Computed values

Mg4Co2Rh5P6 (space group I4/mmm)
functional: r²SCAN
V/N: 13.7 Å3/atom

Hg3BeTe4 (space group P-43m)
functional: r2SCAN+rVV10
V/N: 31.2 Å3/atom

Li3Zr2Ir4Te12 (space group P-3m1)
functional: r2SCAN+D4
V/N: 24.3 Å3/atom

Mn2Rh3Sb (space group P-3m1)
functional: r²SCAN
V/N: 15.0 Å3/atom

ZnBeS2 (space group P41212)
functional: r²SCAN
V/N: 17.6 Å3/atom

InGeSe3 (space group P-31m)
functional: r2SCAN+rVV10
V/N: 25.7 Å3/atom

CsB4O6 (space group R-3c)
functional: r²SCAN
V/N: 13.1 Å3/atom

Al8OsW11O48 (space group P1)
functional: r2SCAN0
V/N: 15.0 Å3/atom

La2BiInO7 (space group Imma)
functional: r²SCAN
V/N: 14.8 Å3/atom

Nb7Ir22Zn7 (space group C2/m)
functional: r²SCAN
V/N: 14.7 Å3/atom

germanium monoxide (space group P212121)
functional: HSE
V/N: 15.8 Å3/atom

PtHgCd2 (space group Fm-3m)
functional: r2SCAN+rVV10
V/N: 18.6 Å3/atom

Lu5Se6S2 (space group P4332)
functional: r²SCAN
V/N: 27.1 Å3/atom

CaTl2Sb2 (space group R-3m)
functional: r²SCAN
V/N: 34.2 Å3/atom

Zn2Mn6Sb16O33 (space group P1)
functional: r2SCAN+U
V/N: 16.0 Å3/atom

RuP2O6 (space group C2/c)
functional: r2SCAN+rVV10
V/N: 11.8 Å3/atom

palladium diphosphide (space group C2/c)
functional: r²SCAN
V/N: 16.9 Å3/atom

Pt10Au3Zn3 (space group Pmma)
functional: r²SCAN
V/N: 15.3 Å3/atom

tetragonal SrSnO3 (space group I4/mcm)
functional: r²SCAN
V/N: 13.2 Å3/atom
observed: SrSnO3 (Pnma): volume = 13.13 Å³/atom (diffraction)

SrHfSe3 (space group Pnma)
functional: HSE06+D3
V/N: 24.3 Å3/atom

K2ZnTe2 (space group Ibam)
functional: r2SCAN+rVV10
V/N: 34.7 Å3/atom

strontium pyrotantalate (space group Pnnm)
functional: r²SCAN
V/N: 14.4 Å3/atom
observed: Sr2Ta2O7 (Cmc21): volume = 13.84 Å³/atom (diffraction)

copper(II) tantalate (space group Immm)
functional: r2SCAN+U
V/N: 11.8 Å3/atom

Ca2HfTiO6 (space group Pc)
functional: r²SCAN
V/N: 12.0 Å3/atom